Simulation summary

Within r2SCAN, Ca3Cu8Ag (R3m) is found to have a cell volume per atom of 16.0 Å³ per atom. Within r2SCAN, CuIn2 (Fm-3m) is found to have a cell volume per atom of 20.8 Å³ per atom. Within r2SCAN+rVV10, Rb2SrI2Cl2 (I4/mmm) is found to have a cell volume per atom of 40.9 Å³ per atom. Within r2SCAN, Sc3Ir4Ga (Pmmm) is found to have a cell volume per atom of 15.8 Å³ per atom. K2TlZn2F7 (I4/mmm) was studied in r2SCAN, where its cell volume per atom equals 14.8 Å³ per atom. Within r2SCAN, Ba8PdAs2 (C2/m) is found to have a cell volume per atom of 49.0 Å³ per atom. Within r2SCAN, Ni5PdZn6 (Cmmm) is found to have a cell volume per atom of 12.0 Å³ per atom. Within r2SCAN, hexagonal close-packed Al is found to have a cell volume per atom of 16.0 Å³ per atom. As measured, Al (Fm-3m) has a volume of 16.41 Å³/atom (diffraction). La4RuIr (Cmmm) was studied in r2SCAN, where its cell volume per atom equals 32.9 Å³ per atom. Within r2SCAN+U, RbIn2NpI6 (R3) is found to have a cell volume per atom of 49.7 Å³ per atom. Within r2SCAN, Na3SnSiO4(BO3) (P21/m) is found to have a cell volume per atom of 12.2 Å³ per atom. CsTl2AgCl4 (Cmcm) was studied in r2SCAN+rVV10, where its cell volume per atom equals 32.3 Å³ per atom. Within r2SCAN, Zr2NiAl8 (P4/mmm) is found to have a cell volume per atom of 16.4 Å³ per atom. Ti8FeCu3 (P4/mmm) was studied in r2SCAN, where its cell volume per atom equals 14.9 Å³ per atom. Cs2ZnMnCl6 (Fm-3m) was studied in r2SCAN+U+rVV10, where its cell volume per atom equals 25.4 Å³ per atom. Ti4NiRu (P4/mmm) was studied in r2SCAN, where its cell volume per atom equals 14.8 Å³ per atom.